Computed values

1. In2GaP3 (I-4m2): PET-OMat-S (machine-learned potential) lattice thermal conductivity at 300 K, averaged over x, y and z 38.89 W/(m K), in-plane (⊥ c) lattice thermal conductivity at 300 K 42.74 W/(m K), average lattice thermal conductivity of the isotopically pure crystal at 300 K 39.70 W/(m K)
2. 3C-SiC (F-43m), under uniaxial strain of -3% in the [001] direction: PBEsol m$_h$* (harmonic average over directions) 0.489 m_e, energy relative to the unstrained structure 9.364 meV/atom, tension-positive uniaxial stress -8.941 GPa; vs experiment: unstrained SiC (3C, F-43m): hole mass = 0.45 m_e
3. defect chalcopyrite ZnGa$_2$Te$_4$: PBEsol m$_h$* (harmonic average over directions) 0.190 m_e, Hill-averaged shear modulus G$_H$ 21.56 GPa, Young's modulus (Voigt–Reuss–Hill average) 53.61 GPa, C$_{11}$ 52.59 GPa, C$_{12}$ 24.02 GPa
4. cubic KTaO$_3$, at p = 6 GPa: GW (G0W0 from PBE) calculated direct gap E$_g$,dir 4.044 eV; vs experiment: KTaO3 (Pm-3m) at ambient pressure: smallest direct gap = 4.35 eV (single crystal, spectroscopic ellipsometry)
5. cubic Laves phase SrPd$_2$: PET-OMAD-S (machine-learned potential) volume per atom 19.6 Å³/atom; vs experiment: volume = 19.77 Å³/atom (diffraction)
6. tetragonal ZnInGaSe$_4$ (I-4): PBEsol bulk elastic modulus 39 GPa
7. rocksalt CaS (Fm-3m), at p = 2 GPa: HSE06 calculated direct gap E$_g$,dir 4.423 eV; vs experiment: CaS (Fm-3m) at ambient pressure: smallest direct gap = 5.3 eV
8. cubic MgO (Fm-3m): PBE+D3 electron band mass 0.35 m_e